Simulation summary

Within hybrid DFT (HSE06), trigonal CrTeCl (P3m1) is found to have a theoretical band gap of 0.8 eV.
Within DFT (r2SCAN), the (301) surface of orthorhombic HfVTc (Imma) is found to have a vacuum work function of 3.7 eV.
Within DFT (r2SCAN), the (001) surface of D022 TaNi3 (I4/mmm) (no spin) is found to have a surface energy σ of 2.8 J/m2.
orthorhombic Fe3Co3Ga2 (Pmmm) was studied in OFR2, where its volumetric mass density equals 8.78 g/cm^3 and its density of states at the Fermi energy equals 0.55 per eV per atom.
C12TeF10 (P21) was studied in r2SCAN+rVV10, where its shear elastic modulus equals 5 GPa and its Young's modulus E equals 13 GPa.
Within DFT (r2SCAN), cubic Mo3Ir (Pm-3n) is found to have a bulk modulus of 299 GPa.
CaIr2Ge2 (I4/mmm) was studied in DFT (r2SCAN), where its total magnetic moment per atom equals 0.0 μB/atom.
The (011) surface of orthorhombic BaTeS3 (Pnma) was studied in r2SCAN+rVV10, where its surface energy σ equals 0.3 J/m2.
Within DFT (r2SCAN), Ru3Al2Si4 (Cmcm) is found to have a cell volume per atom of 14 A^3/atom.
Within DFT (r2SCAN), the (001) surface of monoclinic RaPd3P2 (C2/m) is found to have a surface energy σ of 0.7 J/m2.
Within DFT (r2SCAN), thortveitite-type yttrium disilicate is found to have a shear elastic modulus of 62 GPa and a Young's modulus E of 164 GPa. Measurements on it find a shear modulus of 65 GPa and a Young's modulus of 188 GPa (beta (type C), ceramic, 300 K, nanoindentation).
Within PBEsol+DMFT at 600 K with U = 8 eV, paramagnetic, trirutile V2WO6 (u: 8.0, double counting: following, bands: pbesol, kelvin: 600) is found to have a DMFT bandgap Eg in the PM phase of 1.1 eV, a max. long-lived local moment mz (DMFT, PM phase) of 1.92 μB and a largest single-axis instantaneous local moment from dynamical mean-field theory of 2.15 μB.
Within DFT (r2SCAN), the (110) surface of MnPtSb (F-43m) is found to have a vacuum work function of 4.6 eV.
MnPt7 (Fm-3m) was studied in DFT (r2SCAN), where its total magnetic moment per atom equals 0.0 μB/atom.
Within the RPA on formation and cohesion (on r2SCAN's orbitals), Ni3InN (Pm-3m) is found to have a RPA cohesive energy of 4.10 eV atom⁻¹.
tetragonal La2Pd3P4 (P-4m2) was studied in DFT (r2SCAN), where its formation energy equals -1.1 eV atom⁻¹.
orthorhombic V3Zn (Cmmm) was studied in DFT (r2SCAN), where its shear elastic modulus equals 47 GPa and its Young's modulus E equals 126 GPa.
MnNi4Al3 (R-3m) was studied in DFT (r2SCAN), where its cell volume per atom equals 12 A^3/atom.
Within DFT (r2SCAN), Fe4Ti2O9 (P1) is found to have a maximum local magnetic moment of 3.72 μB, a μ0M of 0.61 T and a FM stabilisation energy against the most favourable competing order of -94 meV per magnetic atom.
YFe4Al8 (I4/mmm) was studied in DFT (r2SCAN), where its maximum local magnetic moment equals 2.01 μB, its μ0M equals 0.43 T, its magnitude of the spin polarisation of the Fermi-level density of states equals 44.6 % and its FM stabilisation energy against the most favourable competing order equals 5 meV per magnetic atom.
Within OFR2, A15 Mo3Sn (Pm-3n) is found to have a formation energy of 0.1 eV atom⁻¹.
Within r2SCAN+rVV10, the (0001) surface of trigonal GeSb4Se4 (P-3m1) is found to have a surface energy σ of 0.2 J/m2.
Within DFT (r2SCAN), BaAl4Se7 (Pc) is found to have a formation energy of -1.3 eV atom⁻¹.
monoclinic CuMnTeO6 (Pc) was studied in r2SCAN+U, where its volumetric mass density equals 6.10 g/cm^3 and its energy relative to competing phases equals 11 meV atom⁻¹.
Sr2Pt3Si5 (Ibam) was studied in hybrid DFT (HSE06), where its theoretical band gap equals 0.0 eV.
tetragonal Fe3Co4Ge (P4/mmm) was studied in PBEsol+DMFT at 600 K with a fixed double counting, where its magnetic-ion share of the DMFT DOS at the gap edge where that share is smaller (0 if gapless or if a wide band sets the gap) equals 0.00 % and its DMFT lasting moment m averaged over the Fe sites equals 2.51 μB.
Within DFT (r2SCAN), tetragonal Cu8Ag (I4/mmm) is found to have a bulk modulus of 154 GPa.
monoclinic LiLa2SbO6 (P2_1/c) was studied in G₀W₀@r2SCAN, where its theoretical Eg,dir − Eg (G0W0, no excitonic effects) equals 0.26 eV.
Within r2SCAN+U, orthorhombic Co2Mn3O8 (Pmn2_1) is found to have a theoretical minimum vertical gap between the valence and conduction bands of 1.57 eV.
Within r2SCAN+rVV10, zincblende mercury telluride is found to have a cell volume per atom of 35 A^3/atom. Measurements on it find a volume of 34.01 Å³/atom (diffraction).
Ag2InGaTe2Se2 (C2) was studied in hybrid DFT (HSE06), where its theoretical minimum vertical gap between the valence and conduction bands equals 1.12 eV.
monoclinic iron germanide (C2/m) was studied in DFT (r2SCAN), where its shear elastic modulus equals 67 GPa and its Young's modulus E equals 167 GPa.